Benchmark for La3Se4 (I-43d)

### Superconducting temperature
| source | value | notes |
|---|---|---|
| r2SCAN meta-GGA | 13 K | calculated |
| r2SCAN, by McMillan's formula | 12 K | calculated |
| r2SCAN, by Allen and Dynes formula | 13 K | calculated |
| expt. | 8.6 K | D7_3 |
| expt. | 8 K | roughly, by point-contact Andreev reflection spectroscopy, on a polycrystal |

### Volume
| source | value | notes |
|---|---|---|
| B3LYP | 28.14 Å³/atom | calculated |
| DFT-LDA | 24.99 Å³/atom | calculated |
| r2SCAN+D4 | 26.66 Å³/atom | calculated |
| HSEsol | 25.74 Å³/atom | calculated |
| r2SCAN+D3 | 26.45 Å³/atom | calculated |
| HSE06 hybrid DFT | 26.57 Å³/atom | calculated |
| BEEF-vdW | 27.49 Å³/atom | calculated |
| AM05 | 25.7 Å³/atom | calculated |
| PBE0 | 26.59 Å³/atom | calculated |
| optB86b-vdW | 26.3 Å³/atom | calculated |
| r2SCAN meta-GGA | 26.95 Å³/atom | calculated |
| DFT (PBE) | 26.89 Å³/atom | calculated |
| RPBE | 27.74 Å³/atom | calculated |
| DFT (PBEsol) | 25.58 Å³/atom | calculated |
| expt. | 26.56 Å³/atom | diffraction |
| expt. | 26.45 Å³/atom | diffraction |

### Debye temperature
| source | value | notes |
|---|---|---|
| r2SCAN+rVV10 | 229 K | calculated |
| r2SCAN+D4 | 223 K | calculated |
| DFT-LDA | 260 K | calculated |
| r2SCAN meta-GGA | 211 K | calculated |
| HSE06 hybrid DFT | 208 K | calculated |
| HSEsol | 239 K | calculated |
| vdW-DF2 | 157 K | calculated |
| DFT (PBE) | 216 K | calculated |
| SCAN | 207 K | calculated |
| optB88-vdW | 230 K | calculated |
| AM05 | 243 K | calculated |
| vdW-DF3-opt2 | 243 K | calculated |
| MS2 | 229 K | calculated |
| DFT (PBEsol) | 248 K | calculated |
| expt. | 195 K | calorimetric |
| expt. | 201 K | calorimetric, low-temperature heat capacity |